First-principles data

Formula, Space group, Case, observed, Method, Remark, Heat of formation [eV/atom]
Al11RuTa4, C222, -, -, LDA, -, -0.30
TaSiGe2, R3m, -, -, PET-MAD-S 1.6 (machine-learned potential), -, 0.61
ZnPb2Se2Te, Immm, -, -, LDA, doubtful: it includes the strain energy of another functional's geometry, -0.34
Sn3Pt2, P63/mmc, -, -, PET-OMAD-S (machine-learned potential), -, -0.53
WMoC2, R-3m, -, -, GGA-PBEsol, -, 0.14
B1 tantalum carbide, -, -, "formation enthalpy = -144.8 kJ/mol (rock-salt, 298 K)", r²SCAN, -, -0.72
lutetium monosulfide (LuS), F-43m, -, "LuS (Fm-3m): formation enthalpy = -416.6 kJ/mol (powder, 298 K, Knudsen effusion mass spectrometry with Gibbs-Duhem integration)", GGA-PBE, -, -1.53
Co3Rb2S4, Fmmm, -, -, SevenNet-0 (machine-learned potential), -, -0.61
cubic HgCsCl3, Pm-3m, -, -, GGA-PBE, -, -1.20
In8Te3Se3S2, Pm, -, -, PET-OMAD-S+D3(BJ) (machine-learned potential), -, -0.37
RbAgF3, I4/mcm, -, -, r²SCAN, doubtful: it includes the strain energy of another functional's geometry, -2.09
Sc2CaS4, Fd-3m, -, -, GGA-PBEsol, doubtful: it includes the strain energy of another functional's geometry, -2.05
cubic rhenium trioxide, -, started as Pm-3m, formation enthalpy = -620 kJ/mol (298 K), r²SCAN, -, -1.76
copper indium diselenide (CuInSe2), P-4m2, -, "CuInSe2 (I-42d): formation enthalpy = -200 kJ/mol, or -0.52 eV/atom", r²SCAN, -, -0.56
cubic zirconia, -, -, ZrO2 (phase not stated): formation enthalpy = -1097 kJ/mol (298 K), GGA-PBEsol, -, -3.68
potassium phosphide (K3P), P63/mmc, -, -, r²SCAN, -, -0.34
Sc2CdTe4, I-4, -, -, GGA-PBE, -, -0.79
Ag5Ca, P6/mmm, -, -, AM05, -, -0.15
NaInO, P4/mmm, -, -, r²SCAN, doubtful: it includes the strain energy of another functional's geometry, -1.08
HfSi5C5Sn, P3m1, -, -, SevenNet-l3i5 (machine-learned potential), -, 0.14
cubic lead fluoride, -, started as fluorite, "formation enthalpy = -675.99 kJ/mol (beta, 298.15 K)", GGA-PBE, doubtful: it includes the strain energy of another functional's geometry, -2.41
GaSc2N3, P-3m1, -, -, MACE-MPA-0+D3(BJ) (machine-learned potential), -, -1.48
Zr3NbSi4, Pmmm, -, -, LDA, doubtful: it includes the strain energy of another functional's geometry, -0.56
hafnium silicate (HfSiO4), R-3m, -, "HfSiO4 (I41/amd): formation enthalpy = -2050 kJ/mol (powder, 298 K, drop solution calorimetry)", SCAN, doubtful: it includes the strain energy of another functional's geometry, -3.16
hafnium disilicide (HfSi2), I4/mmm, -, -, r²SCAN, -, -0.28
Ta3NbC4, Cmmm, -, -, GGA-PBEsol, doubtful: it includes the strain energy of another functional's geometry, -0.71
CrWTaC, P-6m2, -, -, LDA, -, 0.06
PdIrSi2, Pmm2, -, -, GGA-PBEsol, doubtful: it includes the strain energy of another functional's geometry, -0.58
InGaO2, Cmmm, -, -, SevenNet-l3i5 (machine-learned potential), -, -1.32
ordered InSe0.5S0.5, P-3m1, -, -, LDA, doubtful: it includes the strain energy of another functional's geometry, -0.52
Ge2Ga2O5, P-3m1, -, -, LDA, doubtful: it includes the strain energy of another functional's geometry, -1.53
Ga3AlP3As, P3m1, -, -, GGA-PBEsol, -, -0.41